Computed values

Task: estimate the PBEsol result for Fe4USi4 (No. 87) (ε_biax = +3.6% in the (001) plane) (remark: not the ground state).
Answer: magnetic moment 0.3 μB per atom

Q: What does PBEsol+D3(BJ) give for Cd3BeTeS3 (No. 38)?
A: The onset of strong absorption (10 per μm) is 2.650 eV, the reflectance at 589 nm is 24.21 %, the refractive index at 589 nm is 2.914, the extinction coefficient at 589 nm is 0.243, the refractive index at 193 nm is 1.976 and the extinction coefficient at 193 nm is 1.937.

Task: estimate the MACE-MPA-0 (machine-learned potential) result for Ga3AlSb2As2 (No. 160).
Answer: elastic constant C44 23.46 GPa, Poisson's ratio (Hill average) 0.281, Vickers hardness (empirical estimate) 4.092 GPa, longitudinal speed of sound in a polycrystal 4.255 km/s, transverse speed of sound in a polycrystal 2.347 km/s and elastic Debye temperature 261.0 K

Q: What does HSE06 give for Co5Y2P2 (No. 123) (ε_biax = -1.5% in the (001) plane)?
A: The calculated band gap is 0.0 eV.

Task: estimate the HSE06 result for IrKS2 (No. 164).
Answer: density 6.063 g/cm³, mean distance to the nearest neighbour 2.590 Å, lattice constant a 3.672 Å, lattice constant c 6.930 Å and mean distance from the K site to its 8 nearest neighbours 3.232 Å

Task: estimate the r2SCAN+D3(BJ) result for ScSbSe3 (No. 11) (ε_biax = -0.8% in the (001) plane).
Answer: volume 26 Å³ per atom

Task: estimate the r2SCAN+D3(BJ)-ATM result for CCl2F3I (No. 64) (under uniaxial strain of -1.2% in the [001] direction).
Answer: hole mass (harmonic mean over directions) 1.413 m_e, energy relative to the unstrained cell 0.082 meV/atom and uniaxial stress, positive in tension -0.096 GPa

Task: estimate the PBEsol result for PtFe4 (No. 87) (magnetic configuration: parallel).
Answer: largest spin moment on one atom 2.597 μB, density of states within about 0.4 eV of the Fermi level 0.832 states/eV per atom and spin polarisation near the Fermi level -24.74 %

Q: What does rVV10 give for C4H4N8O2 (No. 14) (at 4.5 GPa)?
A: The calculated smallest direct gap is 1.997 eV.

Q: What does r2SCAN give for AlRu7 (No. 225)?
A: The density of states within about 0.2 eV of the Fermi level is 1.122 states/eV per atom.

Task: estimate the PBEsol result for CaCu3O4 (Cmmm) (-1.5% uniaxial strain along [010], other dimensions held).
Answer: density of states within about 0.2 eV of the Fermi level 0.325 states/eV per atom, spin polarisation near the Fermi level -0.58 % and largest spin moment on one atom 0.123 μB

Q: What does HISS give for PdTa (No. 166)?
A: The volume is 16 Å³ per atom.

Task: estimate the PBEsol result for Na2RbP (No. 59).
Answer: shear modulus (Hill average) 9.81 GPa, Young's modulus (Hill average) 24.72 GPa, Poisson's ratio (Hill average) 0.260, longitudinal speed of sound in a polycrystal 3.624 km/s and transverse speed of sound in a polycrystal 2.063 km/s

Q: What does MACE-MPA-0 (machine-learned potential) give for BiY4SbS4 (No. 123)?
A: The volume is 27 Å³ per atom.

Task: estimate the OFR2 result for bcc Fe (Im-3m) (+3% biaxial strain in the (110) plane, other dimensions held).
Answer: calculated band gap 0.0 eV
When unstrained Fe (Im-3m) is measured, the band gap is 0 eV (a metal, no gap).

Task: estimate the r2SCAN result for scandium pyrogermanate (No. 96).
Answer: volume 12 Å³ per atom

Task: estimate the WC result for PbHfMg2 (No. 123) ([100], [001] shear strain component = +6.75%).
Answer: density of states within about 0.2 eV of the Fermi level 0.479 states/eV per atom and mean Fermi velocity 5.689 10⁵ m/s

Q: What does MACE-MPA-0 (machine-learned potential) give for Ge2N2O (No. 44) (ε_biax = +2% in the (100) plane)?
A: The volume is 15 Å³ per atom.
When unstrained Ge2N2O (Cmc21) is measured, the volume is 13.68 Å³/atom (diffraction).

Q: What does HSE06 give for Sb2AgTe4 (No. 156)?
A: The calculated band gap is 0.0 eV.

Task: estimate the GAM result for Mo4WTa5 (No. 123).
Answer: density of states within about 0.2 eV of the Fermi level 0.838 states/eV per atom

Q: What does PBEsol give for V5Nb (No. 65)?
A: The bulk modulus is 190 GPa.

Task: estimate the PET-OMat-S+D3(BJ) (machine-learned potential) result for MoCu2O4 (No. 15) (remark: without LO-TO splitting).
Answer: highest zone-center phonon 864 cm⁻¹

Task: estimate the r2SCAN result for SnMnTlKI6 (No. 146).
Answer: volume 41 Å³ per atom

Q: What does PBEsol+SOC give for Fe2MgSr3O9 (No. 164) (ε_biax = -4.5% in the (0001) plane)?
A: The magnetic moment is 0.0 μB per atom.

Task: estimate the HSE06 result for Al4InBN6 (No. 8).
Answer: onset of strong absorption (10 per μm) 4.791 eV, reflectance at 589 nm 13.66 %, refractive index at 589 nm 2.172, extinction coefficient at 589 nm 0.000, refractive index at 193 nm 2.606 and extinction coefficient at 193 nm 0.620

Task: estimate the LDA result for In2CuAu (No. 156) (remark: doubtful).
Answer: mean Fermi velocity 8.209 10⁵ m/s

Q: What does PBEsol+DMFT give for VTaSi (No. 189)?
A: The largest lasting moment of a d shell in the paramagnet is 0.550 μB, the largest instantaneous moment of a d shell is 1.915 μB and the mass enhancement of the quasiparticles is 1.401.

Q: What does HISS give for UTlF6 (No. 148) (remark: doubtful)?
A: The elastic constant C44 is 3.54 GPa, the Poisson's ratio (Hill average) is 0.260, the longitudinal speed of sound in a polycrystal is 1.615 km/s, the transverse speed of sound in a polycrystal is 0.919 km/s and the elastic Debye temperature is 113.9 K.

Q: What does HSE06+D3 give for trigonal selenium?
A: The calculated band gap is 2.1 eV.
Experimentally, Se (P3121) has a band gap of 1.74 eV (hexagonal, 300 K).

Q: What does PBEsol give for wurtzite zinc sulphide (ε_biax = -3% in the (11-20) plane)?
A: The strain normal to the (11-20) plane is 2.871 %.

Task: estimate the LDA result for Pt3V2 (No. 71) (at 4.5 GPa).
Answer: calculated band gap 0.0 eV

Task: estimate the PBEsol result for Co5Hf4Mg (No. 123).
Answer: formation energy -0.3 eV per atom